Simulation summary

## monoclinic Ag$_2$BaS$_2$Se$_2$Sn in C2, monoclinic, under biaxial strain of +1% in the (001) plane
WC results
calculated smallest direct gap: 0.773 eV

## rhombohedral NaSSeY in R3m, rhombohedral
TPSS results
calculated smallest direct gap: 2.896 eV

## In3AsS2Se4 in Cm, on the lattice of Sb3AsS2Se4
HSE06+D3(BJ) results
calculated smallest direct gap: 1.246 eV

## Pb3ZnSTe2Se in Pm, uniaxial strain ∥ [001]: +2.4%
GLLB-SC results
calculated smallest direct gap: 1.656 eV

## Zr2TiGeO8 in Imm2
PBEsol0 results
calculated smallest direct gap: 4.475 eV

## rhombohedral ordered Ga$_{0.5}$Al$_{0.5}$N in R$\bar{3}$m, rhombohedral, ε = +2.25% along [0001], all other strain components zero
DFT-LDA results
calculated smallest direct gap: 2.156 eV

## tetragonal ordered Mg$_{0.2}$Cd$_{0.8}$S in I$\bar{4}$, tetragonal
HSE results
calculated smallest direct gap: 2.570 eV
hole mass (harmonic mean over directions): 0.451 m_e

## rhombohedral CMgN$_2$ in R$\bar{3}$m, rhombohedral, ε = -2.4% along [11$\bar{2}$0], all other strain components zero
sX-LDA results
calculated smallest direct gap: 5.224 eV

## tetragonal AgBHg$_2$Se$_4$ in I$\bar{4}$, tetragonal, under biaxial strain of +1.6% in the (001) plane
LC-ωPBE results
calculated smallest direct gap: 4.949 eV

## rhombohedral ordered In$_{0.75}$Al$_{0.25}$P in R3m, rhombohedral, +1.5% [11$\bar{2}$0]/[0001] shear strain
HSE results
calculated smallest direct gap: 1.898 eV
experiment: In0.75Al0.25P (alloy, P63mc): band gap = 2.05 eV (nanostructure, 300 K, cathodoluminescence)

## Ge2STe3 in Cm
HISS results
calculated smallest direct gap: 1.052 eV

## zinc blende MgSe, under biaxial strain of -0.75% in the (110) plane
PBE0 results
calculated smallest direct gap: 4.293 eV
experiment: unstrained MgSe (zincblende, F-43m): band gap = 4.0 eV